First-principles data

Compound, Space group, Case, Method, Remark, Result, expt.
AgCuBi, I4mm, on the lattice of AgCuIn, PET-OMAD-S (machine-learned potential), without LO-TO splitting, highest phonon wavenumber at q = 0 (without LO–TO splitting) 182 1/cm, -
NaSrSb, F-43m, lattice fixed to that of NaSrAs, PBEsol, without LO-TO splitting, highest phonon wavenumber at q = 0 (without LO–TO splitting) 183 1/cm, -
RbKCdO2, I4mm, -, HSE06, -, calculated E_gap 2.94 eV, -
La2Ni3Ge, P-6m2, "+1% (0001) biaxial strain, out-of-plane dimension fixed", HSE06, -, calculated E_gap 0.00 eV, -
Rb3NaAuICl2, Pm, +1.5% [100]/[010] shear strain, PBEsol, without LO-TO splitting, highest phonon wavenumber at q = 0 (without LO–TO splitting) 149 1/cm, -
ordered Hf0.5Zr1.5Au, P4mm, -, HSE06, -, atomic volume 21.0 A^3/atom, -
PdPtAl4, P4/mmm, -, PBEsol, -, atomic volume 17.0 A^3/atom, -
WNi4Al3, I4/mmm, -, HSE06, without LO-TO splitting, highest phonon wavenumber at q = 0 (without LO–TO splitting) 375 1/cm, -
SrZnO2, R-3m, -1.2% (0001) biaxial strain, HSE06, -, atomic volume 18.7 A^3/atom, unstrained SrZnO2 (Pnma): volume = 13.90 Å³/atom (diffraction)
Mo3SSe4Te, Cm, "-3.6% (100) biaxial strain, out-of-plane dimension fixed", DSH, -, calculated E_gap 1.21 eV, -
La2AsTe, R-3m, -, PET-OMat-S (machine-learned potential), -, bulk modulus B 59 GPa, -
CsRbNaAlH6, F-43m, -, PBEsol+D3(BJ), -, mean high-frequency relative permittivity 3.669; polarization-averaged long-wavelength refractive index 1.915; Δn (n_e − n_o) 0.000, -
Ag2Cu2TiTe4, I-42m, -, r2SCAN, -, calculated E_g (direct) 1.233 eV, -
Cd2SnGeAs4, I-4, -, PET-OMAD-S (machine-learned potential), -, "highest zone-center phonon frequency of the computed cell 247.7 1/cm; energy of mixing ΔE_mix (reference states: CdSnAs2 and CdGeAs2, both in space group I-42d) 2.427 meV atom⁻¹", -
Tl3VO4, Imm2, "+1.5% [100] uniaxial strain, lateral dimensions fixed", HSE06, -, calculated E_g (direct) 3.626 eV, -
InPbO3, P-31m, -, LDA, -, E_form -1.31 eV atom⁻¹, -